We ran vdW-DF2 on Zr3TiS8 (R-3m) and found that its V/N is 24.3 Å3/atom.
We ran LDA on rhombohedral ordered Hg₀.₄Zn₀.₆S (#160) (+2% uniaxial deformation along [112̄0]) and found that its V/N is 21.1 Å3/atom.
When cubic GaN is calculated with LDA, the V/N is 11.5 Å3/atom. In experiments on GaN (P63mc), the volume is 11.52 Å³/atom (diffraction).
We ran r²SCAN on hexagonal Hf₂ZrB₆ (#191) and found that its V/N is 10.0 Å3/atom.
We ran r²SCAN on triclinic ScYLa₂O₆ (#1) and found that its V/N is 15.7 Å3/atom.
We ran PBEsol on tetragonal ZrS (#129) and found that its V/N is 17.3 Å3/atom. As measured, ZrS (P4/nmm) has a volume of 19.88 Å³/atom (diffraction).
We ran r²SCAN on rhombohedral CdSe (#160) and found that its V/N is 28.9 Å3/atom. Measurements on CdSe (P63mc) find a volume of 28.05 Å³/atom (diffraction).
When tetragonal Na₂KRbS₂ (#99) is calculated with r2SCAN+D3(BJ)-ATM, the V/N is 26.3 Å3/atom.
We ran PBEsol on tetragonal SnCo₂Sc₃ (#123) and found that its V/N is 17.0 Å3/atom.
We ran PET-OMAD-S (machine-learned potential) on tetragonal YLa₂Mg (#123) (remark: doubtful: it relaxed to a cell whose proportions differ from the given one's by over 8%) and found that its V/N is 31.4 Å3/atom.
We ran AM05 on rhombohedral Cd₃ZnRhSc (#160) and found that its V/N is 17.8 Å3/atom.
When Ti3Ru (Fm-3m) is calculated with BEEF-vdW, the V/N is 15.8 Å3/atom.